First-principles data

Q: What does r2SCAN+U give for Ba2 Co4 Gd2 O11 (P2/m, No. 10)?
A: The stiffness coefficient c44 is 94.3 GPa, the stiffness coefficient c55 is 60.8 GPa, the stiffness coefficient c66 is 72.9 GPa, the stiffness coefficient c15 is 0.2 GPa, the stiffness coefficient c25 is -0.9 GPa and the stiffness coefficient c35 is 1.2 GPa.

Task: estimate the r²SCAN result for K3TcO4 (Pmn21).
Answer: n-type DOS effective mass 12 mₑ, conduction-band effective DOS at 300 K 1.1e+21 cm^-3, ΔE to next CB 0.00 eV, hole effective mass 5.8 mₑ, density of states effective mass of holes 5.1 mₑ and Nv at 300 K 2.9e+20 cm^-3

Task: estimate the r²SCAN result for Au1 Ge1 N2 Ti4 (P-6m2, No. 187).
Answer: calculated energy gap 0.00 eV

Task: estimate the r²SCAN result for Ag4 Cu1 Zn5 (P4/mmm, No. 123).
Answer: wavelength of the reflectance dip 410 nm and reflectivity at the bottom of the spectral dip 56 %

Q: What does r2SCAN+rVV10 give for C13H13NOS (P2_1, No. 4)?
A: The electron effective mass is 14.00 mₑ.

Task: estimate the r2SCAN with spin–orbit coupling result for Br2 Cl4 Fr2 Po1 (I4/mmm, No. 139).
Answer: magnitude of the valence-band spin splitting 0.00 meV, k-linear spin-splitting coefficient of the valence band 0.00 eV Å, spin-orbit-induced spin splitting in the conduction band 0.00 meV and conduction-band spin-splitting constant α 0.00 eV Å

Task: estimate the r2SCAN+rVV10 result for C9H12BIO5 (P-1, No. 2).
Answer: effective mass of electrons at an angle of 13° to [1−11] 14 mₑ, effective mass of electrons at an angle of 16° to [10−1] 16 mₑ and effective mass of electrons at an angle of 12° to [110] 27 mₑ

Task: estimate the r²SCAN result for Ag1 Au4 Ca2 Zn3 (P-4m2, No. 115).
Answer: electronic density of states at the Fermi level N(EF) 0.34 per eV per atom

Task: estimate the r²SCAN result for La2Pd6P (R-3m).
Answer: ħω_p 3.52 eV, rms band velocity at the Fermi level 4.00 ×10⁵ m/s, product of electrical resistivity ρ and carrier mean free path λ 17.4 ×10⁻¹⁶ Ω m², ωp,min 3.19 eV, maximum Drude plasma frequency 4.10 eV and product of resistivity and electron mean free path along the most favourable axis 14.3 ×10⁻¹⁶ Ω m²

Q: What does r²SCAN give for Co3 H1 Ti1 (Pm-3m, No. 221)?
A: The magnetization M is 0.37 μB/atom.

Q: What does r²SCAN give for Cl3 Ga1 H6 N2 (C2/m, No. 12)?
A: The r2SCAN band gap without spin-orbit coupling is 3.96 eV.

Task: estimate the r²SCAN result for Co1 Ir1 Zr2 (Amm2, No. 38).
Answer: Zr–Co nearest-neighbor distance 2.64 Å and Zr–Ir nearest-neighbor distance 2.70 Å

Q: What does r²SCAN give for Cu2Si2As3P (C2)?
A: The interband part of Im ε(ω) at a photon energy of 0.5 eV is 48, the interband part of Im ε(ω) at a photon energy of 0.75 eV is 21, the interband part of Im ε(ω) at a photon energy of 1 eV is 12, the interband part of Im ε(ω) at a photon energy of 1.25 eV is 8.7, the interband part of Im ε(ω) at a photon energy of 1.5 eV is 9.3 and the interband part of Im ε(ω) at a photon energy of 2 eV is 2.6.

Task: estimate the HSE result for Ag2 As1 Sb1 Se4 (Imma, No. 74).
Answer: calculated energy gap 0.00 eV

Q: What does r²SCAN give for Al3 Ca1 Ni2 (P6/mmm, No. 191)?
A: The spectral width of the indefinite-permittivity range is 0.00 eV and the average imaginary part of the interband relative permittivity (800–2500 nm) is 46.

Task: estimate the r2SCAN+rVV10 shifted to the HSE06 gap result for As2 Dy1 K3 S8 (C2/c, No. 15).
Answer: refractive index at 589 nm for light polarized at 31° to a 2.12, index of refraction at 589 nm for light polarized 58° from the c-axis 2.24 and refractive index along the b axis at 589 nm 2.27

Task: estimate the r²SCAN result for Ni3Sn2Se2 (R-3m).
Answer: Ni–Se nearest-neighbor distance 2.28 Å and Ni–Sn nearest-neighbor distance 2.77 Å

Task: estimate the r²SCAN result for Co1 Cr1 V6 (Pm-3, No. 200).
Answer: magnetization M 0.00 μB/atom

Task: estimate the r²SCAN result for Cd1 Cs2 F6 Na1 (Fm-3m, No. 225).
Answer: Cd–F nearest-neighbor distance 2.15 Å, Na–F nearest-neighbor distance 2.31 Å and Cs–F nearest-neighbor distance 3.15 Å

Q: What does r²SCAN give for Au1 Pt1 W1 (P4/nmm, No. 129)?
A: The real permittivity ε′ at 633 nm is -13 and the dielectric loss factor ε″ at 633 nm wavelength is 32.

Q: What does r²SCAN give for Au2 Ba6 Mg1 (Immm, No. 71)?
A: The electronic density of states at the Fermi level N(EF) is 0.72 per eV per atom.

Q: What does r²SCAN give for YbMn2 (Ama2)?
A: The ytterbium 5d occupation number per atom is 2.3, the band center ε_5d − EF of occupied Yb states is -2.06 eV, the ytterbium 4f occupation number per atom is 13.7, the band center ε_4f − EF of occupied Yb states is -0.43 eV, the manganese 3d occupation number per atom is 5.5 and the band center ε_3d − EF of occupied Mn states is -3.43 eV.

Q: What does r²SCAN give for Cu1 Ga5 La1 (P4/mmm, No. 123)?
A: The perceptual lightness L* is 88, the color coordinate a* is -2, the colour coordinate b* is 3 and the metric chroma C*ab is 3.

Task: estimate the r²SCAN result for Pt12 Sb1 Y3 (P4/mmm, No. 123).
Answer: antimony 5p occupation number per atom 3.0 and band center ε_5p − EF of occupied Sb states -5.84 eV

Q: What does r²SCAN give for Cu1 Mn2 Pt9 (P4/mmm, No. 123)?
A: The E_form is -0.39 eV atom⁻¹.

Task: estimate the r²SCAN result for Na1 Tl1 (Cmcm, No. 63).
Answer: interband part of Im ε(ω) at a photon energy of 3 eV 4.8 and interband part of Im ε(ω) at a photon energy of 5 eV 2.1

Task: estimate the r²SCAN result for Au5 La6 Pt1 (Immm, No. 71).
Answer: lanthanum 5d occupation number per atom 2.2, band center ε_5d − EF of occupied La states -2.46 eV, lanthanum 4f occupation number per atom 0.2, band center ε_4f − EF of occupied La states -2.15 eV, platinum 5d occupation number per atom 8.9 and band center ε_5d − EF of occupied Pt states -3.32 eV

Q: What does r²SCAN give for Cu3 F12 K4 Li1 (Im-3m, No. 229)?
A: The energy separation to the next valence band of the same spin is 0.00 eV.

Task: estimate the r²SCAN result for Au3 Ga4 Rh1 Sr2 (P-4m2, No. 115).
Answer: PDOS(EF) of strontium 4d orbitals per eV per atom of Sr 0.45, PDOS(EF) of rhodium 4d orbitals per eV per atom of Rh 1.12, PDOS(EF) of gold 5d orbitals per eV per atom of Au 0.13, PDOS(EF) of gallium 4s orbitals per eV per atom of Ga 0.052 and PDOS(EF) of gallium 4p orbitals per eV per atom of Ga 0.50

Task: estimate the r²SCAN result for Al1 Ga1 V4 (P4/mmm, No. 123).
Answer: bare conduction-electron plasma energy Ep 3.12 eV, lowest principal unscreened plasma frequency 1.14 eV, lowest plasmon frequency 18.62 eV, solar absorptance αs (opaque) 45 %, daylight transmission at 10 nm thickness 17 % and spectral width of the indefinite-permittivity range 0.09 eV

Q: What does GW (G0W0 from r2SCAN) give for rutile GeO2 (P4_2/mnm, No. 136)?
A: The calculated minimum direct energy gap is 4.40 eV, the Z factor at the valence band edge is 0.79, the QP renormalization factor Z_CBM is 0.84, the calculated Eg^SOC is 4.40 eV and the calculated smallest direct gap including spin–orbit coupling (SOC) is 4.40 eV.
As measured, it has a band gap of 4.68 eV (rutile, 10 K, optical absorption).

Q: What does r²SCAN give for Ge2 Ni9 V1 (P4/mmm, No. 123)?
A: The Ni–Ni nearest-neighbor distance is 2.46 Å, the V–Ni nearest-neighbor distance is 2.46 Å and the Ni–Ge nearest-neighbor distance is 2.48 Å.